First-principles data

InGa$_{2}$N$_{2}$As [Cm, #8] | r2SCAN | ρ: 6.184 g/cm³ | mean nearest-neighbour (NN) spacing: 2.073 angstrom | unit-cell edge length a: 11.61 angstrom | lattice constant b: 3.566 angstrom | unit-cell edge length c: 5.086 angstrom | conventional-cell β: 114.4 degrees
orthorhombic Ca$_{2}$Si, shear strain of +1.8% between the [100] and [010] directions | PET-OMAD-S (machine-learned potential) (remark: without LO-TO splitting) | highest phonon wavenumber at q = 0 (without LO–TO splitting): 267 cm-1
Co [I4/mmm] | r2SCAN+rVV10 (remark: doubtful: it relaxed to a cell whose proportions differ from the given one's by over 8%) | net spin moment: 1.9 μ_B/atom [experiment: Co (P63/mmc): saturation moment per atom = 1.751 μB]
LiMnO$_{2}$ [P2/c, #13], shear strain of +1.5% between the [001] and [010] directions | PBE | net spin moment: 0.0 μ_B/atom
Al2PBi [R3m] | PBEsol | enthalpy of formation: -0.1 eV/atom
Ga$_{6}$ScInN$_{8}$ [R$\bar{3}$m, #166] | SevenNet-0+D3(BJ) (machine-learned potential) | stiffness matrix element C44: 85.74 GPa | Poisson's ratio from the Hill-averaged bulk and shear moduli: 0.319 | longitudinal sound velocity v$_{l}$ (polycrystalline): 6.706 km/s | aggregate shear-wave velocity V$_{S}$: 3.457 km/s | θ$_{D}$^el: 532.4 K
MgZnSe$_{2}$ [P6$_{3}$mc, #186] | PBE | unit-cell edge length a: 4.144 angstrom | unit-cell edge length c: 13.59 angstrom | ρ: 4.070 g/cm³ | mean nearest-neighbour (NN) spacing: 2.512 angstrom
WMoSe$_{4}$, ultrathin sheet, +2% equibiaxial in-plane strain | PBE0@PBE | calculated E$_{gap}$: 2.4 eV
rutile NbO$_{2}$ [P4$_{2}$/mnm, #136], under 4 GPa pressure | revPBE | calculated E$_{gap}$: 0.0 eV [experiment: NbO2 (I41/a) at ambient pressure: band gap = 0.88 eV]
SrPbTi$_{2}$O$_{6}$ [P4/mmm, #123] | LDA (remark: doubtful) | m$_{h}$* (harmonic average over directions): 1.418 m_e
W3Ge2Si4 [Cm] | r2SCAN (remark: doubtful) | density of states within about 0.2 eV of the Fermi energy: 0.087 states/eV per atom
CoNiGe2 [Pmn21], +2% biaxial strain in the (001) plane, other dimensions held | PET-OMAD-S (machine-learned potential) | strain energy E$_{s}$: 11.40 meV per atom | mean in-plane stress σ$_{∥}$ (positive = tensile): 6.775 GPa
SiGe [P-3m1], +2.4% biaxial strain in the (11-20) plane | GFN1-xTB (tight binding) (remark: without LO-TO splitting) | highest phonon wavenumber at q = 0 (without LO–TO splitting): 419 cm-1 [experiment: Si0.5Ge0.5 (diamond-type random alloy, Fd-3m): highest zone-centre phonon = 490 cm⁻¹ (film, 300 K, Raman scattering)]
WTaSe$_{2}$Te$_{2}$ [P3m1, #156] | rev-vdW-DF2 | enthalpy of formation: -0.4 eV/atom
Mg$_{4}$STe$_{3}$ [P$\bar{4}$m2, #115], (001) plane strained biaxially by -0.75% | PET-OMat-S (machine-learned potential) | strain energy E$_{s}$: 0.411 meV per atom | mean in-plane stress σ$_{∥}$ (positive = tensile): -0.283 GPa
TiSiO4 [Cmmm] | PBE | ρ: 4.138 g/cm³ | mean nearest-neighbour (NN) spacing: 1.840 angstrom | unit-cell edge length a: 6.296 angstrom | lattice constant b: 6.360 angstrom | unit-cell edge length c: 2.805 angstrom | mean Ti-site bond distance (CN = 6): 1.958 angstrom
Pb3ZrTi2O9 [Cm] | PBE0 | calculated E$_{gap}$: 4.1 eV
Ca$_{2}$MgF$_{6}$ [P$\bar{3}$m1, #164] | PET-MAD-S 1.6 (machine-learned potential) | bulk modulus B$_{0}$: 92 GPa
Cu2GePSb [P4mm], on the lattice of Cu2GePAs | WC | density of states within about 0.2 eV of the Fermi energy: 0.324 states/eV per atom
Na$_{3}$OCl [Pm$\bar{3}$m, #221], +2% (111) biaxial strain, out-of-plane dimension fixed | PBEsol | electron band mass: 0.35 m_e
NbMoCr2Al2C2 [P3m1] | LDA | cell volume per atom: 12 Å3/atom
ScAlO$_{3}$ [R3c, #161], ε_[0001] = -1.2%, uniaxial | rigid-ion Morse (force field) | strain energy E$_{s}$: 1.153 meV per atom | stress along the uniaxial loading direction (positive for tension): -3.067 GPa
BaSrTi$_{2}$O$_{6}$ [Cm, #8], ε_[100] = +1%, uniaxial | PBEsol | maximum first-shell Sr–neighbour separation r$_{max}$: 2.978 angstrom
MnSb2F12, sheet, +1.5% uniaxial strain in its plane, at right angles to a shortest lattice vector | r2SCAN | calculated E$_{gap}$: 2.9 eV
Zn2SSe [P-4m2] | PBE | cell volume per atom: 22 Å3/atom
CoAl [C2/m, #12], (010) plane strained biaxially by +2% | PBE | density of states within about 0.2 eV of the Fermi energy: 0.704 states/eV per atom | spin polarisation of the electronic states near the Fermi level: -27.28 % | largest on-site spin moment: 0.562 μB | strain energy E$_{s}$: 8.336 meV per atom | mean in-plane stress σ$_{∥}$ (positive = tensile): 5.363 GPa
TaMoN [P4/nmm], -2.25% biaxial strain in the (110) plane | PBEsol | cell volume per atom: 12 Å3/atom [experiment: unstrained TaMoN (P4/nmm): volume = 12.34 Å³/atom (diffraction)]
orthorhombic AgInS$_{2}$ | SevenNet-l3i5 (machine-learned potential) | cell volume per atom: 25 Å3/atom [experiment: volume = 24.22 Å³/atom (diffraction)]
baddeleyite-type NbNO [P21/c], +3% biaxial strain in the (001) plane | HSE06@PBE | calculated minimum vertical band gap: 3.012 eV [experiment: NbNO (P21/c): optical gap = 2.1 eV (at an unstated temperature, on a film)]
lautite (CuAsS) [Pnma, #62], (001) plane strained biaxially by -1% | r2SCAN | cell volume per atom: 19 Å3/atom [experiment: unstrained CuAsS (Pnma): volume = 19.35 Å³/atom (298 K, diffraction)]
In$_{5}$P$_{2}$As$_{3}$ [Imm2, #44] | r2SCAN | ρ: 5.225 g/cm³ | mean nearest-neighbour (NN) spacing: 2.591 angstrom | unit-cell edge length a: 4.262 angstrom | lattice constant b: 21.32 angstrom | unit-cell edge length c: 6.022 angstrom | mean In-site bond distance (CN = 4): 2.610 angstrom
HfSiP2Br2 [Pm], at 0.5 GPa | r2SCAN+D3(BJ) | calculated minimum vertical band gap: 0.953 eV